Calculated properties

[LDA+SOC] V3NbFe2 (P4/mmm): total magnetic moment per atom = 0.2 Bohr magnetons per atom
[SCAN+rVV10] Hf3TiC2Se2 (P-3m1) (remark: doubtful: it includes the strain energy of another functional's geometry): heat of formation = -1.3 eV per atom
[r2SCAN meta-GGA] rutile VO2 (P42/mnm), +1.2% uniaxial strain along [110]: density of states N(E) averaged over approximately E_F ± 0.2 eV = 0.461 states/eV per atom, DOS spin polarization near E_F = 100 %, largest local magnetic moment (spin contribution) = 1.140 μB, E(ε) − E(0) = 1.909 meV/atom, uniaxial stress (tension positive) = 5.475 GPa
[r2SCAN+rVV10] pyrite-type SiN₂, +2.4% uniaxial strain parallel to [001]: direction-averaged hole mass m_h (harmonic mean) = 0.699 m_0
[vdW-DF2] tetragonal Co₂CuIn₂ (I4/mmm, #139), -2.4% uniaxial strain parallel to [100]: density of states N(E) averaged over approximately E_F ± 0.2 eV = 0.877 states/eV per atom, DOS spin polarization near E_F = -59.29 %, largest local magnetic moment (spin contribution) = 1.377 μB
[rSCAN] tetragonal FeNb₂Ga₂ (P4/mbm, #127): density of states N(E) averaged over approximately E_F ± 0.2 eV = 0.451 states/eV per atom, DOS spin polarization near E_F = -2.81 %, largest local magnetic moment (spin contribution) = 2.842 μB
[r2SCAN meta-GGA] monoclinic AgCNS (C2/c, #15), -1.5% uniaxial strain parallel to [100]: average volume per atom = 18 Å³/atom; vs observed: unstrained AgCNS (C2/c): volume 18.00 Å³/atom (293 K, diffraction)
[r2SCAN meta-GGA] rhombohedral MgCdZn₂O₄ (R3m, #160), -2% uniaxial strain parallel to [0001]: mean lateral strain ε_lat = 0.649 %